ordered KMg0.5Zn0.5F3 (Fm-3m) | DFT-LDA | excess enthalpy over a mechanical mixture of Pm-3m KZnF3 and Pm-3m KMgF3: 6.704 meV per atom
CdGeAs2 (P-4m2) | r2SCAN meta-GGA | E_f: -0.08 eV/atom; vs experiment: CdGeAs2 (I-42d): formation enthalpy -64.8 kJ/mol
Ta2VC3 (P-3m1) | DFT (PBEsol) | electronic DOS in a window of about ±0.2 eV centered on the Fermi energy: 0.390 states/eV per atom | GH: 218.8 GPa | E_VRH: 537.8 GPa | second-order elastic constant C11: 611.5 GPa | second-order elastic constant C12: 166.3 GPa | second-order elastic constant C13: 215.7 GPa
YZrPt (P4/nmm) | r2SCAN meta-GGA | ρ0 × λ (∥ c): 16.65 10⁻¹⁶ Ω m²
CaPb2F6 (Immm) | N12 (remark: doubtful: it includes the strain energy of another functional's geometry) | E_f: -2.95 eV/atom
ordered ZnS0.5Te0.5 (P3m1), +1% uniaxial strain along [11-20] | HSE06 hybrid DFT | calculated Eg (direct): 1.281 eV | E_strain: 0.550 meV per atom | uniaxial stress (+ tensile, − compressive): 0.719 GPa
NaOsF6 (R-3m) | PBEsol+SOC | calculated electronic band gap: 0.88 eV
CsLi2Sb (Fm-3m) | DFT (PBEsol) | lowest optical-branch frequency at the BZ center (negative for an imaginary mode): 67.91 cm^-1 | birefringence Δn (ne − no): 0.000
MgLa2SnO6 (R-3), +2.4% uniaxial strain along [0001], other dimensions held | HISS (remark: without LO-TO splitting) | highest-frequency Γ mode without LO–TO splitting: 703 cm^-1; vs experiment: unstrained MgLa2SnO6 (P21/c): highest zone-centre phonon 668.6 cm⁻¹ (powder, Raman)
TaWTi2C4 (Pmm2) | PET-OMat-S (machine-learned potential) (remark: without LO-TO splitting) | highest-frequency Γ mode without LO–TO splitting: 700 cm^-1
Al7PAs4Sb2 (R3m), on the lattice of Ga7PAs4Sb2 | r²SCAN0+SOC | calculated electronic band gap: 1.74 eV
BN (F-43m), -1.5% uniaxial strain along [111], other dimensions held | non-SCC DFTB (tight binding) | E_strain: 3.240 meV per atom | uniaxial stress (+ tensile, − compressive): -11.24 GPa
Sc2AuGa3 (P3m1) | r2SCAN meta-GGA | volume: 18.3 Å³/atom
scandium oxysulfide (P-3m1), -3% uniaxial strain along [0001] | HSE06 hybrid DFT | calculated Eg (direct): 4.052 eV
TaRuCoZn (F-43m) | r2SCAN meta-GGA | E_f: -0.29 eV/atom
TiIrZn2 (F-43m) | DFT (PBEsol) | second-order elastic constant C44: 86.64 GPa | direction-averaged Drude plasma frequency: 4.145 eV | ρ0λ averaged over transport directions: 10.19 10⁻¹⁶ Ω m² | Poisson's ratio (Voigt–Reuss–Hill average): 0.412
CsZn4P3 (P4/mmm), +2.4% uniaxial strain along [001] | DFT (PBEsol) | volume: 21.0 Å³/atom; vs experiment: unstrained CsZn4P3 (P4/mmm): volume 21.56 Å³/atom (200 K, diffraction)
Y4ZrSc3P4 (C2/m) | DFT (PBEsol) | volume: 20.1 Å³/atom
K3Lu3Se2S4 (C2/m) | PBEsol+D3(BJ) (remark: doubtful: it includes the strain energy of another functional's geometry) | E_f: -1.86 eV/atom
Ag8Ge (I4/mmm) | SevenNet-0 (machine-learned potential) | GH: 12.94 GPa | E_VRH: 37.03 GPa | second-order elastic constant C11: 110.7 GPa | second-order elastic constant C12: 76.34 GPa | second-order elastic constant C13: 81.69 GPa | second-order elastic constant C33: 103.2 GPa
KInSi (P-6m2) | PET-MAD-S 1.6 (machine-learned potential) | lowest optical-branch frequency at the BZ center (negative for an imaginary mode): 88.20 cm^-1
ScAl5N6 (P-4m2), -0.8% biaxial strain in the (110) plane | DD-RSH-CAM | calculated Eg (direct): 4.744 eV
NbW2Si6 (C222) | PET-OMat-S (machine-learned potential) | E_f: -0.36 eV/atom
InGa4AlP6 (P3m1) | GFN1-xTB (tight binding) | second-order elastic constant C44: 32.54 GPa | Poisson's ratio (Voigt–Reuss–Hill average): 0.278 | estimated Vickers hardness (empirical correlation): 5.554 GPa | longitudinal acoustic velocity (polycrystalline average): 5.694 km s⁻¹ | vt (polycrystal): 3.155 km s⁻¹ | Debye characteristic temperature from elastic data: 369.5 K